[DFT (PBEsol)] Al3GaIn2N6 (space group Cm, no. 8), neutral V_N (next to 2 Al, 1 Ga and 1 In), 36 atoms/cell: calculated maximum gap around the Fermi energy = 1.953 eV, calculated HOMO-LUMO gap = 0.000 eV
[DFT (PBEsol)] zinc aluminum sulfide (space group I-4, no. 82): calculated maximum gap around the Fermi energy = 3.121 eV, calculated HOMO-LUMO gap = 3.121 eV [experiment: ZnAl2S4 (spinel, Fd-3m): band gap 3.42 eV]
[rSCAN] GeSi7 (space group P3m1, no. 156), neutral V_Si (site 3 of 7), 32 atoms/cell (remark: doubtful: the cell, or its vacuum, may be too small for this result): calculated maximum gap around the Fermi energy = 0.678 eV, calculated HOMO-LUMO gap = 0.678 eV
[DFT-LDA] W2S3Se (space group Cm, no. 8), As_S (site 3 of 3), 1-in-18 replacement: calculated maximum gap around the Fermi energy = 0.857 eV, calculated HOMO-LUMO gap = 0.000 eV
[DFT (PBE)] β-NaS (space group P63/mmc), under +1% of biaxial strain in the (0001) plane: calculated maximum gap around the Fermi energy = 1.343 eV, calculated HOMO-LUMO gap = 1.343 eV
[GFN1-xTB (tight binding)] zirconium(IV) selenide, Hf_Zr in a sheet, 1-in-12 replacement: calculated maximum gap around the Fermi energy = 0.688 eV, calculated HOMO-LUMO gap = 0.688 eV
[HSE03] Sn2SiGe3 (space group P3m1): calculated maximum gap around the Fermi energy = 0.277 eV, calculated HOMO-LUMO gap = 0.277 eV
[PBE0@PBE] Hf2GeSiO8 (space group C2, no. 5): calculated maximum gap around the Fermi energy = 7.372 eV, calculated HOMO-LUMO gap = 7.372 eV
[HSE06@PBE] zinc orthosilicate phase II, neutral V_Si, 28 atoms/cell (remark: doubtful): calculated maximum gap around the Fermi energy = 1.738 eV [experiment: undoped Zn2SiO4 (willemite, R-3): band gap 5.4 eV]
[PBE0] Li3BS3 (space group Pnma): calculated maximum gap around the Fermi energy = 4.889 eV, calculated HOMO-LUMO gap = 4.889 eV
[DFT (PBEsol)] Li2NaF3 (space group P2_1/m, no. 11), Mg_Na, 1-in-4 replacement: calculated maximum gap around the Fermi energy = 6.324 eV, calculated HOMO-LUMO gap = 0.000 eV
[DFT (PBEsol)] zinc blende aluminium arsenide: calculated maximum gap around the Fermi energy = 1.340 eV, calculated HOMO-LUMO gap = 1.340 eV [experiment: band gap 2.16 eV (approximate)]
[RPBE+D3] GaIn3Se3S (space group P3m1, no. 156): calculated maximum gap around the Fermi energy = 0.624 eV, calculated HOMO-LUMO gap = 0.624 eV
[HSE06@PBE] BiSbSe2Te (space group R3m, no. 160): calculated maximum gap around the Fermi energy = 0.703 eV, calculated HOMO-LUMO gap = 0.703 eV [experiment: BiSbSe2Te (phase not stated): band gap 0.3 eV (single crystal, approximate, bulk gap of topological insulator)]
[HSE06 hybrid DFT] NbTaLi2O6 (space group R3, no. 146): calculated maximum gap around the Fermi energy = 5.056 eV, calculated HOMO-LUMO gap = 5.056 eV
[HSE06 hybrid DFT] TiSiC2 (space group P1, no. 1): calculated maximum gap around the Fermi energy = 1.213 eV, calculated HOMO-LUMO gap = 1.213 eV
[DFT (PBE)] theta-aluminium oxide (space group C2/m, no. 12), neutral O_i, 60 atoms/cell: calculated maximum gap around the Fermi energy = 3.848 eV, calculated HOMO-LUMO gap = 3.848 eV [experiment: undoped Al2O3 (θ, C2/m): band gap 7.4 eV]
[HSE06@PBE] AlGa5As6 (space group R3, no. 146), neutral Ga_Al, 48 atoms/cell: calculated maximum gap around the Fermi energy = 1.117 eV, calculated HOMO-LUMO gap = 1.117 eV
[DFT (PBEsol)] GeSi3C4 (space group P3m1): calculated maximum gap around the Fermi energy = 1.847 eV, calculated HOMO-LUMO gap = 1.847 eV
[r2SCAN meta-GGA] Li2NaKSe2 (space group P4mm, no. 99): calculated maximum gap around the Fermi energy = 2.814 eV, calculated HOMO-LUMO gap = 2.814 eV
[LDA+SOC] WS2 (space group P63/mmc), As substituting for S, 25% As (remark: doubtful): calculated maximum gap around the Fermi energy = 0.257 eV [experiment: undoped WS2 (P63/mmc): band gap 1.38 eV]
[HSE03] NbFePb2O6 (space group Pmm2, no. 25), N_O (next to 2 Nb), N doping level: 16.7% (remark: not the ground state): calculated maximum gap around the Fermi energy = 0.318 eV, calculated HOMO-LUMO gap = 0.000 eV, net spin magnetisation per cell = 4.083 μ_B, highest spin magnetic moment among all atomic sites = 3.771 μ_B [experiment: undoped PbFe0.5Nb0.5O3 (perovskite, Cm): band gap 2.67 eV (ceramic)]
[HSE06@PBE] GeSiO4 (space group P2_1, no. 4), neutral V_O (site 1 of 4), 24 atoms/cell: calculated maximum gap around the Fermi energy = 6.030 eV, calculated HOMO-LUMO gap = 6.030 eV
[HSE06@PBE] Al3InO6 (space group R3, no. 146), N_O (4-fold site), N doping level: 16.7%: calculated maximum gap around the Fermi energy = 2.275 eV, calculated HOMO-LUMO gap = 1.698 eV, net spin magnetisation per cell = 1 μ_B, highest spin magnetic moment among all atomic sites = 0.268 μ_B